- wurtzite MgSe, iridium replacing magnesium, 6.25% Ir doping: PBE0 calculated widest band gap in the vicinity of the Fermi level 2.870 eV, calculated energy separation between the highest filled and lowest empty states 2.870 eV, total spin moment m_s of the cell 3 μ_B, highest spin magnetic moment among all atomic sites 1.934 μ_B; vs experimental value: undoped MgSe (zincblende, F-43m): band gap = 4.0 eV
- CrB-type BTi, (100) surface, 8.1-Å-thick slab: PET-MAD-S 1.6 (machine-learned potential) surface energy σ 3.7 J m-2
- PdRh₂Sn (I4/mmm), (100) surface, 8.1-Å-thick slab: r2SCAN+rVV10 density of states within about 0.2 eV of the Fermi energy 1.140 states/eV per atom
- Cr₂MgO₄ (Cmcm), sulfur replacing oxygen (next to 3 Cr and 2 Mg), 1 out of 24: HSE06 (remark: not the ground state) calculated widest band gap in the vicinity of the Fermi level 3.288 eV, calculated energy separation between the highest filled and lowest empty states 3.288 eV, total spin moment m_s of the cell 36 μ_B, highest spin magnetic moment among all atomic sites 2.606 μ_B; vs experimental value: Cr2MgO4 (Fd-3m): optical gap = 1.95 eV (nanostructure, diffuse reflectance)